Crystal	Symmetry	Case	Functional	Remark	Result	measured
ScAlAs2	#166	(11-20) facet, thickness t = 5.7 Å	optB86b-vdW	doubtful: it includes the strain energy of another functional's geometry	surface energy 1.30 J/m²	-
ordered In0.5Ga0.5AlO3	#146	Zn_{Al} defect (site 2 of 2), 1 out of 8	DFT-PBEsol	-	net spin moment of the cell 0.999 μB; largest spin moment on one atom 0.090 μB	-
wurtzite SiGe	P63mc	(10-10) surface, 13.5 Å film, hydrogen-capped	DFT-PBEsol	doubtful	surface energy relative to the bulk and H2 molecules 0.266 J/m²	-
TaNb2CN2	Immm	-	DFT (LDA)	without LO-TO splitting	top optical phonon 679 cm⁻¹	-
Be3CdS3Se	#160	(11-20) facet, thickness t = 7.2 Å	HSE03	-	electron affinity 3.06 eV	-
SnSiGe2	Pm	neutral Ge vacancy (site 6 of 6), 24-atom cell, from the pure elements	DFT-r2SCAN	doubtful: it includes the strain energy of another functional's geometry	defect formation energy 1.80 eV	-
Ga2Al2SiO8	#8	Hg_{Al} defect (6-fold site), 1 out of 4	LAK	doubtful: it includes the strain energy of another functional's geometry	substitution energy 9.75 eV	-
ordered Hf0.5Zr0.5Si	#26	-	SevenNet-0 (machine-learned potential)	-	volume 17.5 Å³ per atom	-
ordered Ga0.4Al0.6As0.8Sb0.2	#160	(11-20) facet, thickness t = 6.2 Å	PBE+D3(BJ)	-	electron affinity 4.74 eV	-
ordered In0.5Ga0.5Sb	#8	-	DFT-PBEsol	-	volume 31.6 Å³ per atom	-
NiCuAl	#156	neutral Al_{Cu} defect, calculated in a cell of 27 atoms	DFT-PBE	-	density of states within about 0.4 eV of the Fermi level 0.590 states/eV per atom	-
Ga3P2Sb	#44	-	RPBE	-	energy of formation -0.30 eV per atom	-
AuCu3Sn4	#12	(010) facet, thickness t = 10.7 Å	DFT-PBE	-	density of states within about 0.2 eV of the Fermi level 0.390 states/eV per atom	-
SnPbGe2	#160	(11-20) facet, thickness t = 6.7 Å	DFT (LDA)	-	work function 4.82 eV	-
MoWSe3Te	P3m1	Bi substituting for Se (site 4 of 6), 1 in 18	PBE+D3(BJ)	-	substitution energy 2.26 eV	-
In5GaSe6	#8	two-dimensional crystal, number of layers: 2	SevenNet-l3i5+D3(BJ) (machine-learned potential)	-	cleavage energy 0.28 J/m²	-
ScGa3C3	#194	neutral H_{i} defect, 56-atom supercell, referenced to the pure elements	DFT-PBE	doubtful	defect formation energy 0.72 eV	-
SrSnMoO6	P312	(11-20) surface, 10.7 Å film	DFT-PBEsol	-	calculated band gap 1.59 eV	-
ordered Mg0.5Zn0.5O	#166	(10-10) facet, thickness t = 4.3 Å	PBE+D3(BJ)	-	electron affinity 3.20 eV	-
stishovite (SiO2)	#136	-	DFT-PBE	-	calculated band gap 5.05 eV	optical gap = 8.75 eV (single crystal, 290 K, optical absorption threshold)
zircon-type HfSiO4	-	neutral Si_{Hf} defect, 36-atom supercell, referenced to the pure elements	PET-OMat-S (machine-learned potential)	-	defect formation energy 6.97 eV	-
ordered W0.5Mo0.5Se2	-	two-dimensional crystal	DFT-r2SCAN	-	electron affinity 3.89 eV	-
hydrophilite (CaCl2)	-	-	HSE06@PBE	-	calculated widest gap near the Fermi level 7.116 eV; calculated gap between filled and empty levels 7.116 eV	band gap = 10.5 eV (single crystal, XPS and quantum yield)
CrAsBr	P3m1	sheet, 4 layers	DFT (LDA)	doubtful	density of states within about 0.2 eV of the Fermi level 0.242 states/eV per atom; spin polarisation near the Fermi level 53.60 %	-
TiNbMo2	#44	(010) facet, thickness t = 8.8 Å	DFT-PBEsol	-	surface energy 2.63 J/m²	-
Hf2TiVO8	#6	Ta_{Hf} defect (site 1 of 2), 1 out of 4	DFT-PBE	-	lattice constant a 6.278 Å; lattice constant b 3.936 Å; lattice constant c 9.043 Å; mean distance from the doped site to its 5 nearest neighbours 1.954 Å; change in volume per atom 0.234 %	-
matlockite-type BaFCl	#129	-	DFT-PBE	-	calculated widest gap near the Fermi level 5.445 eV; calculated gap between filled and empty levels 5.445 eV	-
L10 FePd	#123	(110) facet, thickness t = 5.7 Å	DFT-PBEsol	-	mean distance to the nearest neighbour 2.591 Å; distance between the film's outermost nuclei 3.802 Å; shortest distance between two atoms 2.558 Å	-
Nb5Sb4	I4/m	(001) surface, 7.1 Å film	DFT-PBEsol	doubtful: it includes the strain energy of another functional's geometry	surface energy 1.86 J/m²	-
TaW3N4	#5	-	LAK	-	density of states within about 0.4 eV of the Fermi level 0.456 states/eV per atom	-
CdHgSeTe	P3m1	-	PET-OMat-S (machine-learned potential)	-	lowest optical phonon at the zone centre (negative if imaginary) 23.43 cm⁻¹	-
CaF2-type NiSi2	-	(111) facet, thickness t = 9.4 Å	LDA (VWN)	-	density of states within about 0.2 eV of the Fermi level 0.356 states/eV per atom	-